Simulation summary

formula; symmetry; theory; remark; calculated band gap [eV]; expt.
tetragonal Ag₁₀GaAl₅F₂₈; P4/m; hybrid DFT (HSE06); -; 3.80; -
tetragonal CsNi₈Si₈; P4/m; DFT (r2SCAN); -; 0.00; -
monoclinic Lu₃NbO₇; Cm; hybrid DFT (HSE06); -; 4.51; Lu3NbO7 (alloy, Fm-3m): band gap = 3.8 eV (absorption edge in optical transmission)
rhombohedral Ge₃Ir₂Te₃; R3̄; r2SCAN+rVV10; -; 0.53; -
monoclinic CsTaO₃; P2₁/c; hybrid DFT (HSE06); -; 5.86; -
ZnIn2GeN4; Pmn21; DD-RSH-CAM with spin-orbit coupling; -; 1.88; -
Ba24CuHf5O36; P-1; r2SCAN0; -; 2.07; -
rhombohedral HfZrN₂Cl₂; R3m; hybrid DFT (HSE06); -; 2.96; -
triclinic Nd₈PoO₃(AsO₄)₇F; P1; hybrid DFT (HSE06); 4f levels left out; 5.54; -
CsVN2; Fd-3m; r2SCAN+rVV10; -; 0.78; -
CuAu-ordered InGaSb2; P-4m2; hybrid DFT (HSE06); -; 0.40; Ga0.5In0.5Sb (alloy, F-43m): band gap = 0.34 eV
cubic Cs₂TlAlF₆; Fm3̄m; hybrid DFT (HSE06); -; 6.73; -